In3GaO6 (space group R3) was studied in HSE06@PBE, where its theoretical minimum vertical band gap equals 3.198 eV.
Within TASK, Ge2SSe (space group No. 31) (ε_biax = +1.2% in the (010) plane) (remark: doubtful) is found to have a reciprocal of the direction-averaged inverse hole effective mass of 0.344 mₑ.
Within DFT (PBE), CuCr2S4 (space group No. 12) (remark: not the ground state) is found to have a min. NN distance for Cu of 2.378 Å.
Within DFT (PBE), Ni4SiGe3 (space group Pm) (+2.4% biaxial strain in the (010) plane, other dimensions held) is found to have a DOS within ~0.2 eV of E_F of 0.353 states/eV per atom and a direction-averaged in-plane stress σ_ip (positive for tension) of 6.419 GPa.
BaSnS2 (space group R-3m) was studied in PET-OMat-S (machine-learned potential), where its elastic tensor component C44 equals 35.72 GPa, its ν_VRH equals 0.275, its polycrystalline longitudinal sound velocity equals 4.137 km/s, its polycrystalline transverse sound velocity equals 2.304 km/s and its Debye temperature from elastic constants equals 247.2 K. Measurements on BaSnS2 (monoclinic, P21/c) find a Debye temperature of 198 K (powder, calorimetric, heat capacity).
LaScBiAlO6 (space group R3) was studied in PBE0, where its theoretical minimum vertical band gap equals 4.452 eV.
Within PBE+D3(BJ), NaLiHgTe2 (space group No. 115) is found to have a formation energy of -0.5 eV atom⁻¹.
Within PET-OMat-S (machine-learned potential), Nb2MnFe (space group No. 123) is found to have a polycrystalline shear modulus in the Voigt-Reuss-Hill approximation of 68.52 GPa, a Young's modulus E in the Hill approximation of 183.2 GPa, an elastic tensor component C11 of 302.4 GPa, an elastic tensor component C12 of 132.4 GPa, an elastic tensor component C13 of 132.0 GPa and an elastic tensor component C33 of 288.3 GPa.
Within DFT (PBEsol), LiLu4AlSe8 (space group No. 216) is found to have a conduction-band effective mass of 0.27 mₑ.
BaSnHf2O6 (space group No. 123) was studied in SevenNet-0 (machine-learned potential), where its polycrystalline shear modulus in the Voigt-Reuss-Hill approximation equals 82.42 GPa, its Young's modulus E in the Hill approximation equals 212.8 GPa, its elastic tensor component C11 equals 307.4 GPa, its elastic tensor component C12 equals 106.7 GPa, its elastic tensor component C13 equals 95.64 GPa and its elastic tensor component C33 equals 313.6 GPa.
Within PET-MAD-S 1.6 (machine-learned potential), Zr3NbN4 (space group No. 65) (+3.38% shear deformation between [001] and [010]) (remark: without LO-TO splitting) is found to have an ω_max(Γ) of 506 cm-1.
Within PET-OMat-S (machine-learned potential), normal spinel Mg2TiO4 (space group Fd-3m) (on the lattice of Fe2TiO4) is found to have a polycrystalline shear modulus in the Voigt-Reuss-Hill approximation of 61.92 GPa, a Young's modulus E in the Hill approximation of 157.5 GPa, an elastic tensor component C11 of 172.1 GPa, an elastic tensor component C12 of 86.28 GPa, an elastic tensor component C44 of 79.21 GPa and a ν_VRH of 0.272.
CsBa2AsCl2 (space group No. 187) (uniaxial strain ∥ [11-20]: +1.5%) was studied in MACE-MPA-0 (machine-learned potential) (remark: without LO-TO splitting), where its ω_max(Γ) equals 152 cm-1.
Within DFT (PBE), Sr2RuNbO6 (space group No. 123) is found to have a lattice parameter a of 4.033 Å, a unit-cell parameter c of 7.974 Å, a density of 5.957 g cm⁻³, a mean nearest-neighbour distance of 2.137 Å, a d_min(Ru–first shell) of 2.016 Å and a d_max from Ru to its first coordination shell of 2.031 Å.
WO3 (space group No. 221) was studied in PET-OMAD-S (machine-learned potential), where its mean atomic volume equals 14 A^3/atom. Experiment gives WO3 (P21/c) a volume of 13.22 Å³/atom (diffraction).
trigonal Se was studied in r2SCAN+D3(BJ), where its theoretical minimum vertical band gap equals 1.283 eV. As measured, it has a smallest direct gap of 1.95 eV (at an unstated temperature).
WReS4 (space group No. 187) (pressurized to 2 GPa) was studied in rev-vdW-DF2, where its mean atomic volume equals 17 A^3/atom.
Within PBE+D3(BJ), Re2S3Se (space group P3m1) is found to have a formation energy of -0.3 eV atom⁻¹.
Within DFT (PBEsol), Mg2SnSiN4 (space group No. 82) (+2% (001) biaxial strain, out-of-plane dimension fixed) is found to have a theoretical band gap of 1.9 eV.
Within SevenNet-l3i5 (machine-learned potential), ScGa3O6 (space group No. 146) is found to have a bulk modulus B of 183 GPa.
Within PET-MAD-S 1.6 (machine-learned potential), Pb5SnS3Se3 (space group Cm) is found to have a formation energy of -0.6 eV atom⁻¹.
Within CHGNet 0.3.0 (machine-learned potential), TiSi2O6 (space group No. 21) (ε_biax = +1% in the (001) plane) is found to have a mean atomic volume of 16 A^3/atom.
Within DFT-LDA, MgS (space group P63mc) is found to have a reciprocal of the direction-averaged inverse hole effective mass of 0.723 mₑ.
Within PBEsol+D3(BJ), NaLiSO (space group No. 156) (pressurized to 20 GPa) is found to have a mean atomic volume of 12 A^3/atom.
Within GFN1-xTB (tight binding), Si4Ge3C (space group No. 215) (uniaxial strain ∥ [111]: +2%) is found to have a DOS within ~0.2 eV of E_F of 0.127 states/eV per atom, a strain energy per atom of 3.477 meV per atom and a tension-positive uniaxial stress of 2.880 GPa.
Within CHGNet 0.3.0 (machine-learned potential), Ge3SiO8 (space group No. 3) (+4.5% axial strain along [100] at fixed cross-section) is found to have a strain energy per atom of 17.37 meV per atom and a tension-positive uniaxial stress of 12.78 GPa.
Within DFT-LDA, InScZnO4 (space group No. 160) (pressurized to 8 GPa) is found to have a relative change in volume ΔV/V_0 of -4.255 %.
rutile WO2 (space group No. 136) (ε_biax = +1.2% in the (001) plane) was studied in DFT (PBEsol), where its lattice parameter a equals 5.026 Å, its unit-cell parameter c equals 2.658 Å, its density equals 10.68 g cm⁻³, its mean nearest-neighbour distance equals 1.989 Å, its d_min(O–first shell) equals 1.989 Å and its d_max from O to its first coordination shell equals 2.054 Å. Experiment gives unstrained WO2 (P21/c) a density of 10.8 g/cm³.
C15 RbBi2 was studied in PET-OMAD-S (machine-learned potential), where its mean atomic volume equals 36 A^3/atom.
Sn (space group P63/mmc) was studied in DFT-LDA (remark: doubtful), where its DOS within ~0.2 eV of E_F equals 0.065 states/eV per atom.
Within MACE-MPA-0 (machine-learned potential), Mg4ZnO5 (space group No. 87) is found to have a lowest ω_opt(Γ) (< 0 if imaginary) of 179.3 cm-1.
half-Heusler HfNiSi was studied in DFT (PBEsol), where its Debye temperature from elastic constants equals 419.4 K.